Calculated properties

Within DFT (PBEsol), MnPtF6 [R-3] is found to have a mean atomic volume of 13.8 Å³ per atom. In experiments on MnPtF6 (R-3), the volume is 13.30 Å³/atom (diffraction).
RbLiMgO2 [C2/m] was studied in DFT (PBEsol), where its ε_∞ (isotropic average) equals 3.170 and its directionally averaged long-wavelength refractive index equals 1.781.